r²SCAN gives CaW2O6 (No. 162) a heat of formation of -2.41 eV/atom.
SOGGA gives HfZr3Ti3Sn (No. 156) a heat of formation of -0.13 eV/atom.
GGA-PBEsol predicts that defect chalcopyrite MnGa2Se4 (↑↓↑↓ spin order) has a largest atomic spin magnetic moment of 4.150 μ_B and an energy relative to the ferromagnetically initialized state of -12.87 meV per Mn atom. As measured, MnGa2Se4 (I-4) has an ordered moment of 4.8 μB (for Mn, neutron powder diffraction at 4.2 and 3 K).
BLYP gives ordered Hg0.25Zn0.75Se (No. 115) a lowest ω_opt(Γ) (< 0 if imaginary) of 22.07 cm⁻¹.
r2SCAN+rVV10 gives MgCoNi3O8 (No. 166) (under biaxial strain of -3% in the (11-20) plane) an average volume per atom of 9.4 Å3/atom.
evGW0@PBEsol predicts that AsCl3 (R-3) (at 4 GPa) has a calculated lowest direct bandgap of 5.408 eV.
HSE12s predicts that Rh4CoSi2 (No. 166) (uud spin arrangement) has a total magnetic moment per atom of 0.14 μB per atom.
HSE predicts that Ga2Al2NP3 (No. 8) has a heat of formation of -0.59 eV/atom.
r²SCAN gives CoNi4 (Immm) a D(E) averaged from about 0.2 eV below to about 0.2 eV above E_F of 1.090 states/eV per atom, a spin polarization near the Fermi level of -74.70 % and a largest atomic spin magnetic moment of 1.955 μ_B.
HSE06+D3 predicts that BClBrI (P21/m) (-0.5% biaxial strain in the (010) plane) has a calculated lowest direct bandgap of 4.701 eV.
PET-OMat-S (machine-learned potential) gives PdPtBi2O8 (No. 10) a K_0 of 150 GPa.
GGA-PBEsol predicts that ordered In0.75Al0.25P0.5Sb0.5 (No. 156) (under biaxial strain of +1% in the (10-10) plane) has an average volume per atom of 28.7 Å3/atom.